formula, symmetry, case, theory, remark, result, experimental value
BiNbO4, P-1, -1% biaxial strain in the (010) plane, PET-OMat-S (machine-learned potential), -, average volume per atom 14.0 A^3/atom, unstrained BiNbO4 (P-1): volume 13.55 Å³/atom (diffraction)
tetragonal V5Ru4Pt, No. 123, on the lattice of V5Ru4Co, BLYP, -, electronic DOS in a window of about ±0.2 eV centered on the Fermi energy 1.606 states/eV per atom; spin polarization around the Fermi energy 25.53 %; largest local magnetic moment (spin contribution) 0.732 Bohr magnetons, -
monoclinic Sb2STe2, No. 8, -, rev-vdW-DF2, -, average volume per atom 29.5 A^3/atom, -
tetragonal TaHgCu, No. 129, on the lattice of TaAgCu, TM, -, computed energy band gap 0.00 eV, -
orthorhombic Ti4NbW3Cu4, No. 38, -, r²SCAN, -, electronic DOS in a window of about ±0.4 eV centered on the Fermi energy 0.639 states/eV per atom; energy relative to the I4mm ordering 2.169 meV per atom, -
monoclinic NaAg2VS3Se, No. 8, -, HSE06, doubtful, electron band mass 4.69 mₑ, -
Sn3Cu2AgS8, R-3m, on the lattice of Ti3Cu2AgS8, GGA-PBEsol, -, electronic DOS in a window of about ±0.4 eV centered on the Fermi energy 0.287 states/eV per atom, -
TaCo2In, P4/mmm, -, PET-OMat-S (machine-learned potential), -, formation energy from the elements -0.12 eV atom⁻¹, -
triclinic C30H20OTe, No. 2, -, r²SCAN+D3(BJ), -, lowest ω_opt(Γ) (< 0 if imaginary) 32.26 1/cm, -
trigonal RbNiO6I, No. 149, at 1.5 GPa, GGA-PBEsol, -, median energy of optical transitions 3.595 eV, -
MgCd2Te3, C2, +1.5% shear strain between [100] and [010], TASK, -, direction-averaged hole mass mh (harmonic mean) 0.427 mₑ, -
pyrite-type ZnO2, -, +1% uniaxial strain along [110], GGA-PBEsol, -, median energy of optical transitions 9.139 eV; energy difference ΔE with respect to the unstrained lattice 0.484 meV per atom; uniaxial tensile stress (negative in compression) 1.773 GPa, -
ludlockite PbFe4As10O22, -, -0.5% biaxial strain in the (001) plane, rVV10, not the ground state, net magnetization 0.54 Bohr magnetons per atom, -
tetragonal ordered MgSn0.5Si0.5As2, No. 82, -2% biaxial strain in the (100) plane, r²SCAN, doubtful, electron band mass 0.20 mₑ, -
tetragonal ordered PbSe0.5S0.5, No. 123, +1.5% biaxial strain in the (001) plane, r²SCAN, -, energy difference ΔE with respect to the unstrained lattice 5.243 meV per atom; average in-plane stress (tensile positive) 1.956 GPa, -
C4H10N2S4, P21/c, -, HSE06+D3(BJ), -, computed energy band gap 1.37 eV, -
monoclinic AsOFCl2, No. 14, -, HSE06+D3(BJ), -, computed Eg^dir 4.874 eV, -
hexagonal NaBaAs, No. 189, -, SevenNet-0 (machine-learned potential), -, bulk modulus B0 26 GPa, -
tetragonal Mn2AlGaN, No. 123, -, GGA-PBEsol, -, average volume per atom 11.5 A^3/atom, -
orthorhombic AgC2N3, No. 62, -1.5% biaxial strain in the (001) plane, r²SCAN, -, direction-averaged hole mass mh (harmonic mean) 1.261 mₑ; energy difference ΔE with respect to the unstrained lattice 0.827 meV per atom; average in-plane stress (tensile positive) -0.402 GPa, -
tetragonal RhCo3Al4, No. 123, +2.25% uniaxial strain along [001], revTPSS, -, electronic DOS in a window of about ±0.2 eV centered on the Fermi energy 0.499 states/eV per atom, -
cubic Sr2BiTaO6, No. 225, -, AM05, -, lowest ω_opt(Γ) (< 0 if imaginary) -203.9 1/cm, -
tetragonal Sc2Ti2WAl3, No. 119, -, PET-OMat-S (machine-learned potential), -, bulk modulus B0 106 GPa, -
Ti4Si2SnPb, P2/m, -, HSE06, -, electronic DOS in a window of about ±0.2 eV centered on the Fermi energy 0.493 states/eV per atom; VRH shear modulus G 28.04 GPa; Young's modulus (Voigt–Reuss–Hill average) 77.12 GPa; isotropic Poisson ratio (VRH) 0.375; polycrystalline P-wave velocity 4.702 km s⁻¹; vt (polycrystal) 2.101 km s⁻¹, -
cubic Co2FeSi, No. 225, -, LDA, "doubtful: the average over energy may be far from the value at the Fermi level itself, and can even change the other way", electronic DOS in a window of about ±0.2 eV centered on the Fermi energy 1.409 states/eV per atom, -
hexagonal LaSeF, No. 194, "+2% biaxial strain in the (0001) plane, other dimensions held", GGA-PBEsol, -, total (electronic + ionic) dielectric constant 21.8, -
Co8Rh3, C2/m, -, GGA-PBEsol, -, density ρ 10.32 g/cm3; average nearest-neighbour interatomic distance 2.502 Å; unit cell dimension a 8.028 Å; lattice constant b 3.554 Å; c-axis length 9.114 Å; lattice angle β of the conventional cell 105.1 deg, -
hexagonal CsNiF3, No. 194, spins alternating (0001) planes, HSE06, -, computed Eg^dir 6.439 eV; largest local magnetic moment (spin contribution) 1.770 Bohr magnetons, "CsNiF3 (P63/mmc): ordered moment 2.26 μB (for Ni, neutron diffraction)"
rhombohedral ordered WS1.5Se0.5, No. 160, R3m order with 5% unlike pairs, PET-OMAD-S+D3(BJ) (machine-learned potential), -, total energy with respect to the R3m configuration with 20% unlike-atom pairs 2.219 meV per atom, -
triclinic C5H4N2O3Se2, No. 2, at 2 GPa, r²SCAN+D3(BJ), -, average volume per atom 10.6 A^3/atom, -
monoclinic C6H4BrNO3, No. 14, at 3 GPa, HSE06+D3, -, computed energy band gap 2.13 eV, -
tetragonal Ca7Bi3O2, No. 139, -, GGA-PBEsol, -, average volume per atom 24.6 A^3/atom, -